In the lab, CuCrS2 (R3m) shows an ordered moment of 2.37 μB (for Cr, by neutron diffraction).
Q: What does WC give for CuCrS2 [R3m]?
A: The largest spin moment on one atom is 2.807 μB.

Q: What does HSE06 give for IrCo2NiGa4 (11-20) [No. 166] (10.3 Å slab)?
A: The largest spin moment on one atom is 1.868 μB.

Task: estimate the rVV10 result for an atomically thin sheet of CuGeO3 [No. 12] (2-layer slab) (remark: not the ground state).
Answer: largest spin moment on one atom 0.618 μB

When NiMoO4 (C2/m) is measured, the ordered moment is 1.45 μB (for Ni, 1.5 K, neutron powder diffraction).
Q: What does PBEsol+SOC give for wolframite-type NiMoO4 [No. 13] (remark: not the ground state)?
A: The largest spin moment on one atom is 1.488 μB and the largest orbital moment on one atom, in size is 0.147 μB.

Q: What does r2SCAN give for K2RuF6 [No. 164]?
A: The largest spin moment on one atom is 1.319 μB.

Task: estimate the HSE12 result for Ti5Cr2C2N5 [No. 160].
Answer: largest spin moment on one atom 2.502 μB

Q: What does r2SCAN give for the (010) surface of MnSbSe2Br [Pnma] (7.9 Å film) (remark: not the ground state)?
A: The largest spin moment on one atom is 4.499 μB.

Q: What does optPBE-vdW give for TlFeBr3 [Pnma]?
A: The largest spin moment on one atom is 3.448 μB.

Measurements on Cu2V2O7 (Fdd2) find an ordered moment of 0.84 μB (for Cu, 5 K, neutron powder diffraction).
Task: estimate the r2SCAN+rVV10 result for β-Cu2V2O7 [No. 15] (remark: not the ground state).
Answer: largest spin moment on one atom 0.688 μB

Task: estimate the PBEsol result for the (010) surface of SmNbO4 [C2/c] (5.5 Å film).
Answer: largest spin moment on one atom 4.923 μB

Q: What does r2SCAN give for Vac_Li^× (6-fold site) in Li2CuRhO4 [No. 10] (32-atom supercell)?
A: The largest spin moment on one atom is 0.510 μB.

Task: estimate the r2SCAN result for Sb substituting for S (site 2 of 3) in CaPS3 [P21/c] (1 in 24) (remark: doubtful: differences from other cells or methods may come from unequal k-meshes, smearings or other settings).
Answer: largest spin moment on one atom 0.282 μB

Task: estimate the HSE06 result for Tl2CrFCl3 [No. 71].
Answer: largest spin moment on one atom 3.300 μB

Q: What does r2SCAN give for Sr2Fe2OSe2F2 (100) [No. 139] (4.0 Å slab)?
A: The largest spin moment on one atom is 3.388 μB.

Task: estimate the HSE06 result for the (100) surface of NpAsS [P4/nmm] (3.8 Å film).
Answer: largest spin moment on one atom 3.483 μB

Task: estimate the HSE06+D3(BJ) result for a sheet of TiCl3 [C2/c] (2 layers).
Answer: largest spin moment on one atom 0.873 μB

Q: What does PBEsol give for Mg5Ni3O8 [No. 166]?
A: The largest spin moment on one atom is 1.542 μB.

Q: What does WC give for Vac_Sc^× (site 4 of 4) in Sc4InAl2N7 [No. 8] (42-atom supercell)?
A: The largest spin moment on one atom is 0.362 μB.

Task: estimate the SCAN+rVV10 result for H_i^× in PH4Br [No. 129] (48-atom supercell) (remark: doubtful: differences from other cells or methods may come from unequal k-meshes, smearings or other settings).
Answer: largest spin moment on one atom 0.316 μB

Task: estimate the r2SCAN result for Vac_Ge^× (6-fold site) in CdZnGeO4 [No. 8] (28-atom supercell) (remark: doubtful).
Answer: largest spin moment on one atom 0.744 μB

Task: estimate the HISS result for Mo substituting for Al in YAlO3 [Pnma] (1 in 8) (remark: doubtful: differences from other cells or methods may come from unequal k-meshes, smearings or other settings).
Answer: largest spin moment on one atom 1.868 μB

Q: What does PBEsol give for BaMnPtO6 [No. 149] (remark: doubtful: the moment doesn't fit the electron count, so bands are partly filled on this k-mesh)?
A: The largest spin moment on one atom is 1.701 μB.

Q: What does optB88-vdW give for MgInVCl6 (11-20) [No. 149] (9.5 Å slab)?
A: The largest spin moment on one atom is 2.074 μB.

Q: What does PBEsol+U give for the (101) surface of U2O2Te [I4/mmm] (3.7 Å film)?
A: The largest spin moment on one atom is 2.167 μB.